DFT results

## CdH₂O₂, freestanding sheet
PBEsol+U results
remark: without LO-TO splitting
maximum zone-center phonon frequency (no LO-TO splitting): 3771 cm^-1

## In3Ga2P2As3 (R3m), +0.5% biaxial strain in the (0001) plane
r²SCAN results
lattice strain Δd/d0 of the (0001) planes: -0.256 %

## tetragonal ScGaP₂O₈ (#81), -1% (001) biaxial strain
GGA-PBEsol results
volume: 17.0 Å³/atom

## monoclinic ordered Ni₂Ge₀.₅Si₀.₅ (#12)
GGA-PBEsol results
⟨d⟩ from the Ni site to its 10 NNs: 2.524 Å

## pseudobrookite magnesium dititanate
GGA-PBE results
E_form: -3.03 eV atom⁻¹
lab value: formation enthalpy -2508 kJ/mol, or -3.249 eV/atom (powder, 298 K, quoted from thermochemical tables)

## orthorhombic CrO₃ (chromium trioxide) (#40)
PBE+D3(BJ) results
ε(0): 6.6

## monoclinic FeV₂O₃F₆ (#5)
PBE+U results
volume: 13.3 Å³/atom

## tetragonal Sr₂MgWO₆ (strontium magnesium tungstate) (#87), +2% (001) biaxial strain
PET-OMat-S (machine-learned potential) results
remark: without LO-TO splitting
maximum zone-center phonon frequency (no LO-TO splitting): 802 cm^-1
lab value: unstrained Sr2MgWO6 (I4/m): highest zone-centre phonon 857 cm⁻¹ (powder, Raman)

## tetragonal Pb₂HfTiO₆ (#99), -1% (001) biaxial strain
GGA-PBEsol results
length of lattice vector a: 5.567 Å
lattice parameter c: 4.254 Å
mass density: 9.278 g cm⁻³
average nearest-neighbour interatomic distance: 2.032 Å
smallest first-neighbour distance of titanium: 1.759 Å
longest Ti bond length in the first coordination shell: 1.948 Å

## hexagonal HfMn₂ (#194), -1% (112̄0) biaxial strain
PET-MAD-S 1.6 (machine-learned potential) results
volume: 13.7 Å³/atom
lab value: unstrained HfMn2 (P63/mmc): volume 14.79 Å³/atom (diffraction)

## hexagonal Fe₂PI (#187)
PW91 results
remark: doubtful
volume: 18.3 Å³/atom

## orthorhombic PtMnFeO₄ (#74)
PBE+U results
theoretical lowest unoccupied minus highest occupied band energy on the Brillouin-zone sampling grid (can exceed the band gap, 0 if smaller than 0.1 eV): 0.82 eV